Computed values

At the PBE level, rhombohedral Cr6AgGe4 (space group R-3m) shows a volume of 13.8 Å³/atom. At the PET-MAD-S 1.6 (machine-learned potential) level, orthorhombic SrIrCd4 (space group Pmma) (+3% (001) biaxial strain) shows a volume of 24.4 Å³/atom. According to PET-OMAD-S+D3(BJ) (machine-learned potential), trigonal HfSSe (space group P3m1) (+1.5% (0001) biaxial strain) has an energy relative to the unstrained cell of 4.047 meV/atom and a mean in-plane stress, positive in tension of 2.020 GPa. According to PBEsol, monoclinic Pt3PdGeSi3 (space group Pm) (under uniaxial strain of -1% in the [010] direction) has a density of states within about 0.2 eV of the Fermi level of 0.247 states/eV per atom, an energy relative to the unstrained cell of 0.592 meV/atom and a uniaxial stress, positive in tension of -1.249 GPa. According to PBEsol, monoclinic PbSn9 (space group C2) (at a pressure of 2 GPa) (remark: doubtful: the k-mesh, or the interpolation on it, may be too coarse) has a lattice constant a of 10.31 Å, a lattice constant b of 8.284 Å and a lattice constant c of 6.198 Å. According to PET-MAD-S 1.6+D3(BJ) (machine-learned potential), CuPt-ordered InP0.5As0.5 (under uniaxial strain of -0.5% in the [0001] direction) (remark: without LO-TO splitting) has a highest zone-center phonon frequency of 306 cm-1. At the r²SCAN level, tetragonal BAl2Sb3 (space group I-4m2) shows a density of 4.646 g/cm³, a mean distance to the nearest neighbour of 2.519 Å, a lattice constant a of 4.130 Å, a lattice constant c of 18.02 Å and a mean distance from the B site to its 4 nearest neighbours of 2.413 Å. According to PBEsol, a 2D sheet of ordered HfSe1.5S0.5 (uniaxially strained by +1.6% along a shortest lattice vector) has an ionization energy of 5.62 eV. According to PBE, BaPb7Zn4S12 (space group Pm) has a volume of 25.1 Å³/atom. According to RPBE, orthorhombic SbNbSe4 (space group Cmmm) has a density of states at the Fermi level of 0.321 states/eV per atom. According to PBE, tetragonal NaMnP (space group P4/nmm) has a density of states within about 0.2 eV of the Fermi level of 0.552 states/eV per atom, a spin polarisation near the Fermi level of -30.32 % and a largest spin moment on one atom of 1.527 μB. As measured, NaMnP (P4/nmm) has an ordered moment of 3.65 μB (PbFCl type, for Mn, extrapolated to 0 K). According to r²SCAN, trigonal TiMo2SiC4 (space group P3m1) (P3m1 chemical order, 30% hetero-pairs) has a density of 5.353 g/cm³, a mean distance to the nearest neighbour of 1.965 Å, a lattice constant a of 3.198 Å and a lattice constant c of 22.13 Å. According to PBE, orthorhombic Lu2YAl3O9 (space group Cmmm) has a volume of 10.0 Å³/atom. According to r2SCAN+D3(BJ), wurtzite aluminium nitride (fixed GaN cell) (remark: without LO-TO splitting) has a highest zone-center phonon frequency of 678 cm-1. Measurements on AlN (F-43m) find a highest zone-centre phonon of 646 cm⁻¹ (film, infrared spectroscopic ellipsometry). According to MACE-MPA-0 (machine-learned potential), FePtNi (space group P3m1) (+1.6% biaxial strain in the (11-20) plane, other dimensions held) has an energy relative to the unstrained cell of 9.244 meV/atom and a mean in-plane stress, positive in tension of 6.721 GPa. According to PBE+D3(BJ), hexagonal ordered W0.5Mo0.5S2 (space group P-6m2) ((0001) in-plane biaxial strain of +3%, no out-of-plane cell relaxation) (remark: doubtful) has a mean electronic relative permittivity of 12.47. According to PBEsol, tetragonal EuSrTi2O6 (space group I-42m) (+2% (100) biaxial strain) has a net magnetic moment of 0.68 μB/atom. At the PET-OMAD-S (machine-learned potential) level, NaYAsBr (space group R3m) shows a volume of 26.5 Å³/atom. According to GFN1-xTB (tight binding), monoclinic ordered In0.875Al0.125N (space group Pm) (-1% (001) biaxial strain) has a volume of 16.5 Å³/atom. According to PBE, PtNiCu (space group P3m1) has a formation energy of -0.03 eV/atom. According to PBEsol, monoclinic Sn3Si3C4Ge2 (space group Cm) (+3% (001) biaxial strain) has a lattice constant a of 13.95 Å, a lattice constant b of 3.583 Å, a lattice constant c of 8.373 Å, a density of 5.258 g/cm³, a mean distance to the nearest neighbour of 2.066 Å and a shortest distance from Ge to its first shell of neighbours of 2.322 Å. At the HSE06@PBE level, orthorhombic BaSrZr2O6 (space group Amm2) (+2.4% (100) biaxial strain) shows a calculated smallest direct gap of 5.584 eV. According to PBEsol, In2Ga3PAs4 (space group R3m) (at 2 GPa) has a change in volume of -2.856 %. At the PET-MAD-S 1.6+D3(BJ) (machine-learned potential) level, tetragonal Rb2BaZnF6 (space group P4/mmm) shows a volume of 20.0 Å³/atom. At the LDA level, monoclinic SnGe7S2Se6 (space group Pm) shows a calculated smallest direct gap of 0.796 eV. At the PBE level, cubic Co2CrSi (space group Fm-3m) shows an elastic constant C12 of 192.2 GPa, an elastic constant C44 of 147.1 GPa, a largest spin moment on one atom of 1.935 μB, a Poisson's ratio (Hill average) of 0.314, a longitudinal speed of sound in a polycrystal of 6.937 km/s and a transverse speed of sound in a polycrystal of 3.612 km/s. According to r²SCAN, HfWCSi (space group R3m) (-0.8% biaxial strain in the (0001) plane) has a volume of 14.1 Å³/atom. At the vdW-DF-cx level, rock-salt ZnO (space group Fm-3m) shows a shear modulus (Hill average) of 66.32 GPa, a Young's modulus (Hill average) of 177.5 GPa, an elastic constant C11 of 247.1 GPa, an elastic constant C12 of 150.8 GPa and an elastic constant C44 of 82.21 GPa. In the lab, ZnO (P63mc) shows a shear modulus of 45.5 GPa (298 K, isotropic average from single-crystal elastic constants) and a Young's modulus of 123.5 GPa (polycrystal, 298 K). According to LDA, tetragonal Al5P2As2Sb (space group I-4m2) (remark: doubtful) has a mean electron effective mass of 0.42 m_e. According to r2SCAN+D4, orthorhombic K5RbS6 (space group Amm2) has a calculated smallest direct gap of 2.098 eV. According to r2SCAN+D4, Al2PAs (space group R3m) (+1.5% biaxial strain in the (0001) plane) has a calculated smallest direct gap of 2.400 eV. At the PBEsol level, pre-perovskite lead(II) titanate (space group I4/m) shows a calculated band gap of 2.12 eV.